{"formula": "NaAgH₂O₂", "sg": "P2₁2₁2", "xc": "GGA-PBE", "calculated smallest direct gap [eV]": 2.233}
{"formula": "Sr₂ZnP₂", "sg": "Ibam", "xc": "HSE", "calculated smallest direct gap [eV]": 1.748}
{"formula": "cubic K₂PtBr₆", "case": "shear strain of +3.6% between the [110] and [001] directions", "xc": "TASK", "calculated smallest direct gap [eV]": 1.724}
{"formula": "Li4Br3Cl", "sg": "Pm-3m", "case": "+3.38% shear strain between [001] and [110]", "xc": "HSE06@PBE", "calculated smallest direct gap [eV]": 6.213}
{"formula": "ilmenite CoSnO₃", "sg": "R3̄", "case": "in the unit cell of MnSnO₃", "xc": "TASK", "calculated smallest direct gap [eV]": 0.909}
{"formula": "YInAlN3", "sg": "Imm2", "xc": "HSE06@PBE", "calculated smallest direct gap [eV]": 2.494}
{"formula": "Rb₂SrCaBr₆", "sg": "P2₁/c", "case": "in the unit cell of Rb₂SrPbBr₆", "xc": "r²SCANh", "calculated smallest direct gap [eV]": 5.686}
{"formula": "K2PdCl4", "sg": "P4/mmm", "case": "+3.6% biaxial strain in the (100) plane, other dimensions held", "xc": "HSE", "calculated smallest direct gap [eV]": 2.940, "lab value": "unstrained K2PdCl4 (P4/mmm): optical gap 1.83 eV (single crystal, 8 K, optical absorption)"}
{"formula": "Pb₂TiSnO₆", "sg": "P4mm", "xc": "HSE", "calculated smallest direct gap [eV]": 3.327}
{"formula": "Sr₃AlNbO₇", "sg": "I4mm", "case": "+0.5% isotropic strain within the (001) plane", "xc": "HSE06@PBE", "calculated smallest direct gap [eV]": 2.631}
{"formula": "CdMg₃S₂Se₂", "sg": "P3m1", "case": "under 8 GPa", "xc": "GGA-PBEsol", "calculated smallest direct gap [eV]": 2.017}
{"formula": "SeS2", "sg": "C2", "case": "+2% biaxial strain in the (010) plane", "xc": "GW (G₀W₀@PBE)", "calculated smallest direct gap [eV]": 2.072}
{"formula": "Cs₂CdZnO₃", "sg": "Pc", "xc": "HSE06@PBE", "calculated smallest direct gap [eV]": 2.603}
{"formula": "ordered Sn₀.₁₂₅Si₀.₈₇₅", "sg": "Pmm2", "xc": "DFT-LDA", "calculated smallest direct gap [eV]": 0.369}
{"formula": "α-cristobalite SiO₂", "xc": "GLLB-SC", "calculated smallest direct gap [eV]": 9.835, "lab value": "SiO2 (P42/mnm): optical gap 8.75 eV (single crystal, 290 K, optical absorption threshold)"}
{"formula": "Y₂Al₃BN₆", "sg": "Cm", "case": "under 1.5 GPa", "xc": "HSEsol", "calculated smallest direct gap [eV]": 3.392}
{"formula": "ordered Sn₀.₇₅Ge₀.₂₅O₂", "sg": "I4̄2m", "case": "+1.2% isotropic strain within the (001) plane", "xc": "GGA-PBEsol", "calculated smallest direct gap [eV]": 0.898}
{"formula": "ordered W₀.₇₅Mo₀.₂₅O₃", "sg": "Pmm2", "case": "[010] axis strained uniaxially by +3%", "xc": "HSE", "calculated smallest direct gap [eV]": 1.403}
{"formula": "SrIn2Se4", "sg": "Cccm", "xc": "HSE06@PBE", "calculated smallest direct gap [eV]": 2.614}
{"formula": "SnSi5", "sg": "Imm2", "case": "at 1.5 GPa", "xc": "optB86b-vdW", "calculated smallest direct gap [eV]": 0.531}
{"formula": "GaAlN2", "sg": "P3m1", "case": "on the lattice of InAlN2", "xc": "GW (G₀W₀@PBE)", "calculated smallest direct gap [eV]": 2.256}
{"formula": "LaBiAl₂O₆", "sg": "I4̄2m", "case": "+2.4% isotropic strain within the (001) plane", "xc": "GGA-PBE", "calculated smallest direct gap [eV]": 2.431}
{"formula": "PbSrHfZrO₆", "sg": "F4̄3m", "case": "in the unit cell of BaSrHfZrO₆", "xc": "HSE06@PBE", "calculated smallest direct gap [eV]": 4.616}
{"formula": "Sn2HfS5Se", "sg": "P3m1", "xc": "HSE", "calculated smallest direct gap [eV]": 1.961}